Computed values

Within r2SCAN, monoclinic CrON (space group C2/m) is found to have a compression modulus of 256 GPa. Within r2SCAN, Cu2Cr3NbS8 (space group P2221) is found to have a compression modulus of 93 GPa. Within r2SCAN, 6H-Ba$_{3}$ZnSb$_{2}$O$_{9}$ is found to have a compression modulus of 115 GPa. YbRu3B2 (space group P6/mmm) was studied in r2SCAN, where its compression modulus equals 229 GPa. In experiments on Gd2Mo2O7 (Fd-3m), the bulk modulus is 151.8 GPa (powder, 295 K, synchrotron XRD in a diamond anvil cell). Within r2SCAN+U, tetragonal Gd$_{2}$Mo$_{2}$O$_{7}$ (space group I4$_{1}$/a) is found to have a compression modulus of 194 GPa. orthorhombic Ca$_{2}$Co$_{2}$Ir$_{3}$B$_{4}$ (space group Fmmm) was studied in r2SCAN, where its compression modulus equals 187 GPa. Within r2SCAN+rVV10, monoclinic C$_{13}$H$_{8}$BrNOS (space group P2$_{1}$) is found to have a compression modulus of 11 GPa. CaLa2Zn (space group P4/mmm) was studied in r2SCAN, where its compression modulus equals 25 GPa. cubic La$_{12}$Ni$_{6}$Si (space group Im$\bar{3}$) was studied in r2SCAN, where its compression modulus equals 39 GPa. YIrGa (space group Pnma) was studied in r2SCAN, where its compression modulus equals 133 GPa. orthorhombic CaScF$_{5}$ (space group Immm) was studied in r2SCAN, where its compression modulus equals 76 GPa. tetragonal MnFe$_{2}$Pd$_{9}$ (space group P4/mmm) was studied in r2SCAN, where its compression modulus equals 179 GPa.